Calculated properties

At the r2SCAN meta-GGA level, hexagonal EuPt in P6₃/mmc shows a D(E) averaged from about 0.2 eV below to about 0.2 eV above EF of 2.910 states/eV per atom, a Fermi velocity averaged over the Fermi surface of 0.669 10⁵ m/s, a spin polarisation in the vicinity of the Fermi level of 90.89 %, a shear modulus (VRH average) of 28.25 GPa, an E_VRH of 75.25 GPa and an elastic stiffness constant C11 of 100.0 GPa.
At the PET-OMat-S (machine-learned potential) level, monoclinic La₃Ru₂Ge₃ in C2/m shows a ΔHf of -0.60 eV atom⁻¹.
According to SevenNet-l3i5 (machine-learned potential), HfZr2Pt2NiAl3 in Imm2 has a V/N of 17.2 A^3/atom.
At the r2SCAN+D3(BJ) level, triclinic C₆H₈O₄ in P1 (remark: doubtful) shows a V/N of 8.7 A^3/atom. When it is measured, the volume is 9.21 Å³/atom (293 K, diffraction).
At the r2SCAN meta-GGA level, rhombohedral Na₂HgMnCl₆ in R3 (alternating spin-up and spin-down (101̄1) planes) shows a ρ of 3.575 g/cc and a nearest-neighbor distance averaged over all atoms of 2.584 Å.
At the rSCAN level, monoclinic Al₃BNP₃ in Cm shows an electron band mass of 0.23 m₀.
At the M06-SX level, monoclinic strontium dioxide (SrO₂) in C2/c (remark: doubtful: the differences between the cells may be largely numerical noise or rounding) shows a hole effective mass (harmonic mean over directions) of 1.579 m₀.
According to DFT-LDA, trigonal Nb₂MoS₂Se₄ in P3m1 (uniaxial strain ∥ [112̄0]: -1.2%) has a theoretical VBM–CBM gap of 0.00 eV.
According to MACE-MPA-0 (machine-learned potential), orthorhombic RuNiAl in Cmcm has a V/N of 12.9 A^3/atom.
According to r2SCAN meta-GGA, 4H-ZnS in P63mc (+0.5% biaxial strain in the (11-20) plane) has an optical absorption threshold at 10 per micron of 4.158 eV, an optical reflectivity at a wavelength of 589 nm of 18.18 %, a n(589 nm) of 2.486, an extinction coefficient k at 589 nm of 0.000, a n(193 nm) of 2.961 and an extinction coefficient k at 193 nm of 1.936. In the lab, unstrained ZnS (zincblende, F-43m) shows a refractive index of 2.25 (at 10600 nm).
At the vdW-DF3-opt2 level, trigonal WSn₂S₅Se in P3m1 shows a V/N of 21.6 A^3/atom.
According to SCAN+rVV10, trigonal Sn₃Ge₁₂Pb in P3m1 has a theoretical VBM–CBM gap of 0.00 eV.
According to vdW-DF, Ga6Al2Se5S3 in P3m1 has an electron band mass of 0.69 m₀.
According to DFT (PBEsol), tetragonal BaCdBiBr in P4/nmm has a minimum optical phonon frequency ω_min at the Γ point (imaginary modes negative) of 27.01 cm-1.
At the r2SCAN50 level, CdHgSe2 in P-4m2 shows a theoretical VBM–CBM gap of 2.95 eV.
At the DFT (PBEsol) level, orthorhombic Cr₃Fe₅ in Cmmm (under biaxial strain of +2% in the (001) plane) (remark: doubtful) shows a unit-cell parameter a of 7.085 Å, a b of 7.096 Å, a lattice parameter c of 3.386 Å, a ρ of 8.492 g/cc, a nearest-neighbor distance averaged over all atoms of 2.440 Å and a shortest Cr–X distance (X in the first shell) of 2.424 Å.
According to optB88-vdW, monoclinic ordered W₀.₇₅Mo₀.₂₅SeTe in Cm (uniaxial strain ∥ [100]: -1%) has a theoretical Eg^dir of 1.062 eV.
At the TASK level, orthorhombic Sr₂CaNP in Imma shows a hole effective mass (harmonic mean over directions) of 0.547 m₀.
At the r2SCAN meta-GGA level, rhombohedral Y₄Zn₃Ga in R3̄m (uniaxial strain ∥ [11̄00]: +1.2%) shows a unit-cell parameter a of 5.080 Å, a lattice parameter c of 24.70 Å, a ρ of 5.654 g/cc, a nearest-neighbor distance averaged over all atoms of 3.058 Å, a shortest Ga–X distance (X in the first shell) of 3.087 Å and a first-shell Ga bond distance (max.) of 3.114 Å.
At the SevenNet-l3i5 (machine-learned potential) level, tetragonal Rb₂VBr₅ in I4mm (uniaxial strain ∥ [001]: -1.6%) shows a V/N of 38.1 A^3/atom.
According to DFT (PBEsol), tetragonal Mo₃Cr₂ in P4/mmm has a D(E) averaged from about 0.2 eV below to about 0.2 eV above EF of 0.645 states/eV per atom.
According to HSE06 hybrid DFT, rhombohedral CrNiF₆ in R3̄ (-3% (0001) biaxial strain, out-of-plane dimension fixed) has a nearest-neighbor distance averaged over all atoms of 1.836 Å, a shortest F–X distance (X in the first shell) of 1.813 Å and a first-shell F bond distance (max.) of 1.994 Å.
According to AM05, Ba2NiP2 in I4/mmm has a magnetic moment of 0.21 μB per atom.
At the DFT (PBEsol) level, orthorhombic silver antimony disulfide (AgSbS₂) in Pnma (remark: doubtful) shows an electron band mass of 0.33 m₀.